Computed values

| Crystal | Space group | Case | Method | Result | observed |
|---|---|---|---|---|---|
| cadmium hydroxide | P31m | - | PBEsol, harmonic | lowest non-acoustic phonon frequency at Γ using the PBEsol functional (negative values denote imaginary modes) 35 cm-1; highest Γ-point phonon frequency without LO-TO splitting (PBEsol) 3606 cm-1; lowest phonon frequency at cell-doubling q-points (PBEsol, negative if imaginary) -34 cm-1; most negative imaginary-mode wavenumber calculated with the PBEsol functional (0 if none) -34 cm-1; PBEsol highest phonon frequency ω_max 3606 cm-1 | Cd(OH)2 (P-3m1): highest zone-centre phonon 3607 cm⁻¹ (powder, infrared absorption) |
| Ba3La2Al2O7(O2)2 | I4/mmm | - | PBEsol, harmonic | lowest non-acoustic phonon frequency at Γ using the PBEsol functional (negative values denote imaginary modes) 54 cm-1; highest Γ-point phonon frequency without LO-TO splitting (PBEsol) 916 cm-1; lowest phonon frequency at cell-doubling q-points (PBEsol, negative if imaginary) 23 cm-1; most negative imaginary-mode wavenumber calculated with the PBEsol functional (0 if none) 0 cm-1; PBEsol highest phonon frequency ω_max 916 cm-1; ⟨ω_ph⟩ from PBEsol 304 cm-1 | - |
| LiErSe2 | R-3m | - | PBEsol, harmonic | lowest non-acoustic phonon frequency at Γ using the PBEsol functional (negative values denote imaginary modes) 118 cm-1; highest Γ-point phonon frequency without LO-TO splitting (PBEsol) 255 cm-1; lowest phonon frequency at cell-doubling q-points (PBEsol, negative if imaginary) 33 cm-1; most negative imaginary-mode wavenumber calculated with the PBEsol functional (0 if none) 0 cm-1; PBEsol highest phonon frequency ω_max 319 cm-1; ⟨ω_ph⟩ from PBEsol 144 cm-1 | - |
| NaW2O6 | P4/mmm | - | PBEsol, harmonic | lowest non-acoustic phonon frequency at Γ using the PBEsol functional (negative values denote imaginary modes) 61 cm-1; highest Γ-point phonon frequency without LO-TO splitting (PBEsol) 834 cm-1; lowest phonon frequency at cell-doubling q-points (PBEsol, negative if imaginary) -33 cm-1; most negative imaginary-mode wavenumber calculated with the PBEsol functional (0 if none) -33 cm-1; PBEsol highest phonon frequency ω_max 981 cm-1 | - |
| NaLi2AlH6 | P-3 | - | PBEsol, harmonic | lowest non-acoustic phonon frequency at Γ using the PBEsol functional (negative values denote imaginary modes) 103 cm-1; highest Γ-point phonon frequency without LO-TO splitting (PBEsol) 1553 cm-1; lowest phonon frequency at cell-doubling q-points (PBEsol, negative if imaginary) 61 cm-1; most negative imaginary-mode wavenumber calculated with the PBEsol functional (0 if none) 0 cm-1; PBEsol highest phonon frequency ω_max 1554 cm-1; ⟨ω_ph⟩ from PBEsol 688 cm-1 | - |
| CsInF3 | Fm-3m | - | PBEsol, harmonic | lowest non-acoustic phonon frequency at Γ using the PBEsol functional (negative values denote imaginary modes) -42 cm-1; highest Γ-point phonon frequency without LO-TO splitting (PBEsol) 453 cm-1; lowest phonon frequency at cell-doubling q-points (PBEsol, negative if imaginary) -35 cm-1; most negative imaginary-mode wavenumber calculated with the PBEsol functional (0 if none) -42 cm-1; PBEsol highest phonon frequency ω_max 454 cm-1 | - |
| trilithium heptaphosphide | R3m | - | PBEsol, harmonic | lowest non-acoustic phonon frequency at Γ using the PBEsol functional (negative values denote imaginary modes) 77 cm-1; highest Γ-point phonon frequency without LO-TO splitting (PBEsol) 471 cm-1; lowest phonon frequency at cell-doubling q-points (PBEsol, negative if imaginary) -35 cm-1; most negative imaginary-mode wavenumber calculated with the PBEsol functional (0 if none) -35 cm-1; PBEsol highest phonon frequency ω_max 476 cm-1 | - |
| Ca4Ga3 | P4/mmm | - | PBEsol, harmonic | lowest non-acoustic phonon frequency at Γ using the PBEsol functional (negative values denote imaginary modes) 17 cm-1; highest Γ-point phonon frequency without LO-TO splitting (PBEsol) 195 cm-1; lowest phonon frequency at cell-doubling q-points (PBEsol, negative if imaginary) -47 cm-1; most negative imaginary-mode wavenumber calculated with the PBEsol functional (0 if none) -47 cm-1; PBEsol highest phonon frequency ω_max 209 cm-1 | - |
| Na4BrCl3 | Pm-3m | - | PBEsol, harmonic | lowest non-acoustic phonon frequency at Γ using the PBEsol functional (negative values denote imaginary modes) 65 cm-1; highest Γ-point phonon frequency without LO-TO splitting (PBEsol) 196 cm-1; lowest phonon frequency at cell-doubling q-points (PBEsol, negative if imaginary) 48 cm-1; most negative imaginary-mode wavenumber calculated with the PBEsol functional (0 if none) 0 cm-1; PBEsol highest phonon frequency ω_max 243 cm-1; ⟨ω_ph⟩ from PBEsol 131 cm-1 | - |
| Ac3SbSe3 | R3c | - | PBEsol, harmonic | lowest non-acoustic phonon frequency at Γ using the PBEsol functional (negative values denote imaginary modes) 60 cm-1; highest Γ-point phonon frequency without LO-TO splitting (PBEsol) 151 cm-1; lowest phonon frequency at cell-doubling q-points (PBEsol, negative if imaginary) 40 cm-1; most negative imaginary-mode wavenumber calculated with the PBEsol functional (0 if none) 0 cm-1; PBEsol highest phonon frequency ω_max 164 cm-1; ⟨ω_ph⟩ from PBEsol 104 cm-1 | - |
| SrAu2ThO4 | C2/m | element: Th | PBEsol, harmonic | lowest non-acoustic phonon frequency at Γ using the PBEsol functional (negative values denote imaginary modes) 55 cm-1; highest Γ-point phonon frequency without LO-TO splitting (PBEsol) 654 cm-1; lowest phonon frequency at cell-doubling q-points (PBEsol, negative if imaginary) 7 cm-1; most negative imaginary-mode wavenumber calculated with the PBEsol functional (0 if none) 0 cm-1; PBEsol highest phonon frequency ω_max 667 cm-1; ⟨ω_ph⟩ from PBEsol 255 cm-1 | - |
| RbCdP | P-6m2 | element: Rb | PBEsol, harmonic | lowest non-acoustic phonon frequency at Γ using the PBEsol functional (negative values denote imaginary modes) 69 cm-1; highest Γ-point phonon frequency without LO-TO splitting (PBEsol) 273 cm-1; lowest phonon frequency at cell-doubling q-points (PBEsol, negative if imaginary) 41 cm-1; most negative imaginary-mode wavenumber calculated with the PBEsol functional (0 if none) 0 cm-1; PBEsol highest phonon frequency ω_max 324 cm-1; ⟨ω_ph⟩ from PBEsol 128 cm-1 | - |
| AuPO3 | Ima2 | element: Au | PBEsol, harmonic | lowest non-acoustic phonon frequency at Γ using the PBEsol functional (negative values denote imaginary modes) 35 cm-1; highest Γ-point phonon frequency without LO-TO splitting (PBEsol) 1155 cm-1; lowest phonon frequency at cell-doubling q-points (PBEsol, negative if imaginary) -2 cm-1; PBEsol highest phonon frequency ω_max 1173 cm-1 | - |
| Sc5Ga13 | Cmmm | - | PBEsol, harmonic | lowest non-acoustic phonon frequency at Γ using the PBEsol functional (negative values denote imaginary modes) 48 cm-1; highest Γ-point phonon frequency without LO-TO splitting (PBEsol) 269 cm-1; lowest phonon frequency at cell-doubling q-points (PBEsol, negative if imaginary) 25 cm-1; most negative imaginary-mode wavenumber calculated with the PBEsol functional (0 if none) 0 cm-1; PBEsol highest phonon frequency ω_max 270 cm-1; ⟨ω_ph⟩ from PBEsol 157 cm-1 | - |
| Ta2NbBr7 | I4/mmm | - | PBEsol, harmonic | lowest non-acoustic phonon frequency at Γ using the PBEsol functional (negative values denote imaginary modes) 35 cm-1; highest Γ-point phonon frequency without LO-TO splitting (PBEsol) 283 cm-1; lowest phonon frequency at cell-doubling q-points (PBEsol, negative if imaginary) -17 cm-1; most negative imaginary-mode wavenumber calculated with the PBEsol functional (0 if none) -17 cm-1; PBEsol highest phonon frequency ω_max 286 cm-1 | - |
| LuAgOSe | P4/nmm | - | PBEsol, harmonic | lowest non-acoustic phonon frequency at Γ using the PBEsol functional (negative values denote imaginary modes) 27 cm-1; highest Γ-point phonon frequency without LO-TO splitting (PBEsol) 522 cm-1; lowest phonon frequency at cell-doubling q-points (PBEsol, negative if imaginary) -37 cm-1; most negative imaginary-mode wavenumber calculated with the PBEsol functional (0 if none) -37 cm-1; PBEsol highest phonon frequency ω_max 586 cm-1 | - |